- barium zirconate (100) surface (#140), slab thickness = 6.0 Å: r²SCAN+D3(BJ)-ATM ionization energy 4.95 eV
- Nb5Sb4 (#87): DFT-PBE heat of formation -0.30 eV atom⁻¹
- Ga4AlP5 (#160): MACE-MPA-0 (machine-learned potential) minimum optical phonon frequency ω_min at the Γ point (imaginary modes negative) 54.58 cm^-1
- chalcopyrite ZnGeP2 (I-42d), (110) surface, 3.9 Å film: PBE+D3(BJ) calculated band-gap energy 1.32 eV; vs experiment: bulk ZnGeP2 (I-42d): band gap 2.0 eV (single crystal, absorption edge and electroreflectance)
- In2Ga2AlP5 (#160): PET-OMat-S (machine-learned potential) minimum optical phonon frequency ω_min at the Γ point (imaginary modes negative) 43.17 cm^-1
- SnGeO4 (#65): PBE0@PBE calculated band-gap energy 3.49 eV
- TaW2MoSe8 (Pmm2): optB88-vdW average DOS within approximately ±0.4 eV of the Fermi level 0.334 states/eV per atom
- Co5PdNi4 (#156): DFT-PBEsol cell length a 2.503 Å, length of lattice vector c 20.09 Å
- calcium fluoride (010) surface (#62), slab thickness = 3.6 Å: DFT (LDA) electron affinity 1.31 eV
- In7GaN8 (#156): PBEsol+D3(BJ) calculated energy gap between occupied and unoccupied states 0.000 eV
- In3GaSb4 (010) surface (#8), slab thickness = 9.3 Å: DFT (r2SCAN) ionization energy 4.79 eV
- Lu2TaNbO8 (Immm): MACE-MPA-0 (machine-learned potential) heat of formation -3.30 eV atom⁻¹
- HfSnS4 (#74): DFT (r2SCAN) hole effective mass mh* harmonically averaged over directions 0.708 m_0
- Al4TeSe2S (#156): PBE+D3(BJ) cell length a 3.773 Å, length of lattice vector c 16.34 Å
- nickel monoboride, (001) thin film, about 9 Å thick, with carbon in place of the outermost boron: DFT (LDA) calculated band-gap energy 0.00 eV
- zinc-blende indium nitride (110) surface, slab thickness = 14.3 Å: RPBE (remark: doubtful: it includes the strain energy of another functional's geometry) surface formation energy 1.11 J/m²